First-principles data

L12 Fe$_{3}$Pd (No. 221) / SevenNet-l3i5 (machine-learned potential) / cell volume per atom: 13.0 Å³/atom [observed: volume 13.91 Å³/atom (diffraction)]
delta-MoN (P63mc), -1% uniaxial strain along [0001] / PBE / cell volume per atom: 10.1 Å³/atom [observed: unstrained MoN (P63mc): volume 10.01 Å³/atom (diffraction)]
simple cubic Sn, initial symmetry R-3m / LDA / cell volume per atom: 27.0 Å³/atom [observed: Sn (I41/amd): volume 27.06 Å³/atom (298 K, diffraction)]
HfTiC$_{2}$ (No. 123) / PET-OMat-S (machine-learned potential) / cell volume per atom: 11.5 Å³/atom
ReVS3Te (Pmn21) / PBE+D3(BJ) / cell volume per atom: 18.3 Å³/atom
In$_{3}$Ga$_{2}$Al$_{3}$N$_{8}$ (No. 156) / PBE / cell volume per atom: 12.9 Å³/atom
TbAs (No. 225) / PBEsol / cell volume per atom: 23.9 Å³/atom [observed: volume 24.69 Å³/atom (diffraction)]
SnHf$_{2}$SiO$_{8}$ (No. 6) / SevenNet-0+D3(BJ) (machine-learned potential) / cell volume per atom: 11.3 Å³/atom
InP / r²SCAN / cell volume per atom: 25.8 Å³/atom [observed: volume 25.41 Å³/atom (diffraction)]
MgFe$_{2}$O$_{4}$ (No. 141), (100) in-plane biaxial strain of +1.6% / rigid-ion Morse (force field) / cell volume per atom: 10.5 Å³/atom [observed: unstrained MgFe2O4 (P4122): volume 9.98 Å³/atom (diffraction)]
In$_{4}$Te$_{2}$SeS (No. 156) / SevenNet-0+D3(BJ) (machine-learned potential) / cell volume per atom: 31.6 Å³/atom
Chevrel-phase LiMo$_{6}$Se$_{8}$ / GFN1-xTB (tight binding) / cell volume per atom: 20.6 Å³/atom
tetragonal CrB / MACE-MPA-0 (machine-learned potential) / cell volume per atom: 8.2 Å³/atom [observed: CrB (Cmcm): volume 8.55 Å³/atom (diffraction)]
RuCoPdSi$_{6}$ (No. 107) / PET-OMat-S (machine-learned potential) / cell volume per atom: 14.7 Å³/atom
ZnCdTe$_{2}$ (No. 115) / bond-order (force field) / cell volume per atom: 30.6 Å³/atom
Li$_{2}$RhPtGa$_{4}$ (No. 166), (0001) in-plane biaxial strain of +2% / PBE / cell volume per atom: 14.9 Å³/atom